Simulation summary

BiFe2SbO6 (space group Cm), +2% biaxial strain in the (100) plane by PW91 → maximum site-projected spin moment 3.855 Bohr magnetons
Mg4ZnS5 (space group C2/m) by DFT-PBE (remark: without LO-TO splitting) → maximum zone-center phonon frequency (no LO-TO splitting) 312 cm^-1
GaAlAsBi (space group I212121), +2% biaxial strain in the (001) plane, other dimensions held by DFT-r2SCAN → mean nearest-neighbour distance 2.575 angstrom, smallest first-neighbour distance of aluminum 2.508 angstrom, longest Al bond length in the first coordination shell 2.765 angstrom
LaBiSc2O6 (space group P-3m1) by MACE-MPA-0 (machine-learned potential) → ΔH_f -3.05 eV atom⁻¹
CoAgAl2 (space group No. 123), at a pressure of 6 GPa by DFT-PBEsol → density of electronic states g(E) within roughly 0.2 eV on either side of the Fermi level 0.376 states/eV per atom, average band velocity magnitude at E_F 5.852 10⁵ m/s, spin polarization P close to the Fermi level 2.29 %, maximum site-projected spin moment 0.452 Bohr magnetons
monoclinic ZrO2, at a pressure of 7.5 GPa by DFT-r2SCAN → enthalpy relative to the P42/nmc phase -6.060 meV/atom
GaB3SbAs3 (space group No. 160), Cm configuration, 50% heteroatomic pairs by DFT-HSE06 (remark: doubtful: the step to a band edge, which was taken from another method's bands, may not hold here) → theoretical band gap E_g 0.41 eV
Sc4InAlN6 (space group Cm) by DFT-PBEsol → electron effective mass 0.39 m_0
Zr3TiN4 (space group No. 47), -0.8% equibiaxial strain in (010) by PET-OMAD-S (machine-learned potential) → atomic volume 11.1 Å^3/atom
Se (space group P3121), +1.5% biaxial strain in the (0001) plane by DFT (LDA) → atomic volume 23.5 Å^3/atom [observed: unstrained Se (P3121): volume = 27.26 Å³/atom (diffraction)]
InGa5N6 (space group No. 146), +1.6% equibiaxial strain in (11-20) by HSE06@PBE → theoretical smallest direct gap 2.073 eV
InGaAs2 (space group No. 156) by DFT-PBE (remark: doubtful) → G_H 28.43 GPa, Young's modulus E in the Hill approximation 72.61 GPa, elastic stiffness constant C11 92.34 GPa, elastic stiffness constant C12 40.65 GPa, elastic stiffness constant C13 26.31 GPa, elastic stiffness constant C33 117.5 GPa
BaTiO3 (space group C2221), +1% uniaxial strain along [001] by PET-OMat-S (machine-learned potential) → atomic volume 13.9 Å^3/atom [observed: unstrained BaTiO3 (R3m): volume = 12.84 Å³/atom (diffraction)]
beta-NaS, +2% equibiaxial strain in (0001) by PBE+D3(BJ) → atomic volume 21.7 Å^3/atom [observed: unstrained NaS (R-3m): volume = 26.23 Å³/atom (diffraction)]
InGaSeTe, two-dimensional crystal by DFT-HSE06 → theoretical band gap E_g 2.60 eV
BaAl2ZrO6 (space group No. 155) by HSE06@PBE → theoretical band gap E_g 4.93 eV
Ti2SnO6 (space group No. 21) by DFT-r2SCAN → ΔH_f -2.61 eV atom⁻¹
Ag3As (space group Pmm2) by rSCAN (remark: doubtful) → average band velocity magnitude at E_F 8.120 10⁵ m/s
Sn4SiGe3 (space group No. 156), biaxially strained by +3% in the (0001) plane, cell otherwise fixed by PET-MAD-S 1.6 (machine-learned potential) → strain energy 19.26 meV/atom, mean in-plane stress (negative in compression) 3.415 GPa
Ge3Sn3N8 (space group No. 174) by HSE06@PBE → theoretical band gap E_g 1.99 eV
Sn2CO6 (space group No. 21) by DFT-PBE → atomic volume 16.8 Å^3/atom
2H-SiGe by DFT (LDA) → theoretical smallest direct gap 0.591 eV
Ag4TeO5 (space group P-1) by SevenNet-l3i5 (machine-learned potential) → minimum optical phonon frequency ω_min at the Γ point (imaginary modes negative) 12.70 cm^-1
SnO (space group No. 31) by PBE+D3(BJ)+SOC (remark: doubtful: it relaxed to a cell whose proportions differ from the given one's by over 8%) → atomic volume 17.6 Å^3/atom [observed: SnO (P4/nmm): volume = 18.13 Å³/atom (296 K, diffraction)]
Ge2MoCrTe6, two-dimensional crystal, both in-plane lattice constants changed by +2% by DFT (LDA) → E_vac − E_VBM 5.24 eV
Ti5S7Se3 (space group No. 156) by PBE+D3(BJ) → mass density 4.149 g/cm^3, mean nearest-neighbour distance 2.444 angstrom, lattice parameter along the a axis 3.392 angstrom, unit-cell parameter c 28.14 angstrom, average distance from the Ti site to its 6 nearest neighbors 2.449 angstrom
Ba2TiSnO6 (space group No. 225), at a pressure of 6 GPa by DFT (LDA) → atomic volume 12.7 Å^3/atom
beta-Si3N4 (space group No. 176), [0001] axis strained uniaxially by +2.25% by DFT-PBE (remark: without LO-TO splitting) → maximum zone-center phonon frequency (no LO-TO splitting) 1008 cm^-1 [observed: unstrained Si3N4 (P63/m): highest zone-centre phonon = 1047 cm⁻¹ (Raman)]
Zr4CoNi3Si4 (space group Pm), on the lattice of Ti4CoNi3Si4 by WC → density of electronic states g(E) within roughly 0.4 eV on either side of the Fermi level 0.512 states/eV per atom
CsCl-type CsBr (space group Pm-3m), at 1.5 GPa by GW (G0W0 from LDA) → theoretical smallest direct gap 6.744 eV [observed: CsBr (CsCl type, Pm-3m) at ambient pressure: band gap = 7.3 eV (mostly low-temperature values)]
Bi2InSbS6, sheet by PBE+D4 → electron effective mass 0.21 m_0
In4AlPAs4 (space group No. 8), -3% equibiaxial strain in (010) by PET-OMAD-S (machine-learned potential) → atomic volume 25.5 Å^3/atom